DFT results

Compound  Symmetry  Case  Theory  Remark  Result  experiment
CoRhNi$_2$Cu$_2$  Pmm2  -  PBEsol  -  density of states within about 0.2 eV of the Fermi level 1.269 states/eV per atom; spin polarisation near the Fermi level -57.93 %; largest spin moment on one atom 1.705 μB  -
Pt$_4$GeSi$_3$  Pm  -2% axial strain in the [100] direction  PBEsol  -  lattice constant a 5.517 Å; lattice constant b 3.658 Å; lattice constant c 5.992 Å; density 12.87 g/cm³; mean distance to the nearest neighbour 2.422 Å; shortest distance from Ge to its first shell of neighbours 2.492 Å  -
SiGe$_5$N$_8$  Pm  (001)-plane biaxial strain: +3%  HSE06@PBE  -  theoretical smallest direct gap 3.625 eV  -
HfMoP$_2$  Imm2  ε = -2.4% along [001], all other strain components zero  SevenNet-0 (machine-learned potential)  -  energy relative to the unstrained cell 6.853 meV/atom; uniaxial stress, positive in tension -5.809 GPa  -
tetragonal germanium disulfide  I$\bar{4}$2d  (110) in-plane biaxial strain of -1.5%, no out-of-plane cell relaxation  LDA  -  hole mass (harmonic mean over directions) 0.492 m_e; energy relative to the unstrained cell 2.643 meV/atom; mean in-plane stress, positive in tension -1.347 GPa  -
SnPtS$_4$  P2/m  (100)-plane biaxial strain: +0.5%  PBE+D3(BJ)  -  energy relative to the unstrained cell 0.541 meV/atom; mean in-plane stress, positive in tension 0.856 GPa  -
TiMoCoAl  Pmmm  (010)-plane biaxial strain: -1.5%  PET-OMat-S (machine-learned potential)  -  energy relative to the unstrained cell 5.317 meV/atom; mean in-plane stress, positive in tension -4.153 GPa  -
BaCaZr$_2$O$_6$  Pmm2  -  PBE  -  elastic Debye temperature 464.5 K  -
Ta2W2CN3  Cm  -  LDA  doubtful: it includes the strain energy of another functional's geometry  energy of formation -0.5 eV per atom  -
15R-silicon carbide  R3m  +0.5% axial strain in the [0001] direction  WC  -  hole mass (harmonic mean over directions) 0.723 m_e  unstrained SiC (alpha, wurtzite, P63mc): hole mass 1 m_e (300 K)
W2C  Pbcn  +1.6% uniaxial strain along [001]  PBEsol  -  volume 12 Å³ per atom  -
ScYN$_2$  P3m1  3 GPa  PET-MAD-S 1.6 (machine-learned potential)  -  volume 15 Å³ per atom  -
TiGeSi  F222  -  PBE  -  volume 15 Å³ per atom  -
WReTe$_4$  -  ultrathin sheet  PBE  doubtful: it includes the strain energy of another functional's geometry  energy of formation 0.0 eV per atom  -
Hf$_3$TiO$_8$  P2/m  -  r2SCAN  -  lattice constant a 4.756 Å; lattice constant b 3.157 Å; lattice constant c 9.517 Å; density 8.267 g/cm³; mean distance to the nearest neighbour 2.029 Å; β of the conventional cell 90.33 °  -
Ga$_2$AsCl  Pmn2$_1$  -  GW (G0W0 from PBE)  -  theoretical smallest direct gap 1.698 eV  -
cubic SnTiO$_3$  Pm$\bar{3}$m  -  B3LYP  -  theoretical band gap 2.4 eV  SnTiO3 (R-3): band gap 1.82 eV (powder, diffuse reflectance)
WNb$_2$CN$_2$  Immm  -  LDA  -  energy of formation -1.0 eV per atom  -
GaB$_2$N$_2$P  P3m1  -  PBEsol  -  lattice constant a 3.005 Å; lattice constant c 7.426 Å; density 4.297 g/cm³; mean distance to the nearest neighbour 1.748 Å  -
lithium hexafluoroarsenate  R$\bar{3}$  (0001)-plane biaxial strain: +1.6%  r2SCAN  -  lattice constant c 12.93 Å; mean distance to the nearest neighbour 1.777 Å; shortest distance from As to its first shell of neighbours 1.743 Å; longest distance from As to its first shell of neighbours 1.743 Å; strain normal to the (0001) plane -0.825 %  unstrained LiAsF6 (R-3): a = 5.016, c = 13.028 Å (powder XRD)
In2Ga2P3Sb  Amm2  -  PBEsol  -  energy of formation -0.2 eV per atom  -
GaAlNAs  R3m  -  PBEsol  -  density of states within about 0.2 eV of the Fermi level 0.139 states/eV per atom  -
Ta$_3$Nb$_3$Br$_{16}$  Cm  (001)-plane biaxial strain: +1%  SevenNet-l3i5+D3(BJ) (machine-learned potential)  -  energy relative to the unstrained cell 1.928 meV/atom; mean in-plane stress, positive in tension 1.185 GPa  -
SnGe3O8  Cmmm  -1.5% uniaxial strain along [001]  PBEsol  -  hole mass (harmonic mean over directions) 1.418 m_e  -